| crystal | symmetry | case | functional | result | experimental value |
|---|---|---|---|---|---|
| orthorhombic RuB₂ | Pmmn | - | r2SCAN | shear modulus 181 GPa; Young's modulus of elasticity 451 GPa | Young's modulus 366 GPa (polycrystal, nanoindentation) |
| rhombohedral Fe₇Al₃ | R3̄m | - | r2SCAN | enthalpy of formation -0.14 eV atom⁻¹ | - |
| CdHfO3 | R-3 | - | DD-r2SCANH with spin-orbit coupling | calculated energy band gap 5.54 eV | - |
| MnPd5 | P-62m | - | r2SCAN | enthalpy of formation -0.23 eV atom⁻¹ | - |
| orthorhombic BaAu₂As₄ | Fddd | - | r2SCAN+rVV10 | calculated lowest direct bandgap 0.61 eV; calculated fundamental gap including spin–orbit effects 0.43 eV | - |
| scheelite-type BaWO₄ | - | - | HSE06 | calculated lowest direct bandgap 6.35 eV | - |
| rhombohedral Sc₂GeTe | R3̄m | - | r2SCAN | net magnetization 0.00 μB/atom | - |
| cubic Sc₃MgN | Pm3̄m | - | HSE06 | calculated energy band gap 0.00 eV | - |
| hexagonal LaRhSn | P6̄2m | neutral V_La defect | r2SCAN | total magnetic moment difference (cell with one vacancy minus perfect cell) 0.00 μB | - |
| monoclinic LaPO₄ | - | - | r2SCAN+rVV10 | mean atomic volume 12.7 A^3/atom | volume 12.66 Å³/atom (diffraction) |
| orthorhombic CdBe₂Se₃ | Fdd2 | - | r2SCAN+rVV10 | electron DOS mass 0.26 m_e; hole DOS mass 1.08 m_e; minimum CB to CB+1 separation ΔE_min around the CBM 0.00 eV; m*_e along the lightest axis 0.22 m_e; largest principal value of the conduction-band effective mass tensor 0.30 m_e; splitting between the spin-up and spin-down conduction band minima 0.00 eV | - |
| Sc3PdCu8 | P3m1 | - | r2SCAN | mean atomic volume 14.1 A^3/atom | - |
| monoclinic Y₁₂Bi₃PaO₂₈(101) slab | C2/m | - | r2SCAN | surface energy 0.85 J/m² | - |
| K2Ca2Si2O7 | P-31m | - | HSE06 | calculated energy band gap 6.61 eV | - |
| rhombohedral Ti₃Co₄Ga | R3̄m | - | PBEsol | mean atomic volume 12.4 A^3/atom | - |
| cubic OsCu₆₃ | Fm3̄m | - | r2SCAN | mass per unit volume 9.46 g/cm^3; energy relative to competing phases 24 meV atom⁻¹; atomisation energy per atom 3.94 eV atom⁻¹; Fermi-level density of states 0.30 per eV per atom | - |
| monoclinic In₁₂RuV₃O₂₈ | Cm | - | r2SCAN | bulk modulus 163 GPa | - |
| Ti2V3C4 | C2/m | - | r2SCAN | mean atomic volume 10.3 A^3/atom | - |
| In36TcTe18Se17 | P3m1 | - | HSE06 | calculated energy band gap 1.03 eV | - |
| trigonal Y₃RuCu₂ | P3̄m1 | - | r2SCAN | net magnetization 0.00 μB/atom | - |
| MgGeP2 | I-42d | - | HSEsol | calculated lowest direct bandgap 1.95 eV; calculated fundamental gap including spin–orbit effects 1.95 eV; mass per unit volume 3.05 g/cm^3; energy relative to competing phases 16 meV atom⁻¹ | MgGeP2 (sphalerite, F-43m): band gap 2.0 eV, density 2.92 g/cm³ (298 K, X-ray) |
| tetragonal Ti₂CuSb₃(001) slab | P4̄m2 | - | r2SCAN+rVV10 | surface energy 0.90 J/m² | - |
| tetragonal Cu₂InAlTe₄(110) slab | I4̄ | - | DD-RSH-CAM, as a correction to r2SCAN+rVV10 | depth of the valence band maximum below the vacuum level from DD-RSH-CAM 5.53 eV; EA (DD-RSH-CAM) 3.50 eV | - |
| ScZr3Sb2 | P4mm | - | r2SCAN | mass per unit volume 6.79 g/cm^3; energy relative to competing phases 10 meV atom⁻¹; atomisation energy per atom 5.15 eV atom⁻¹; Fermi-level density of states 0.65 per eV per atom | - |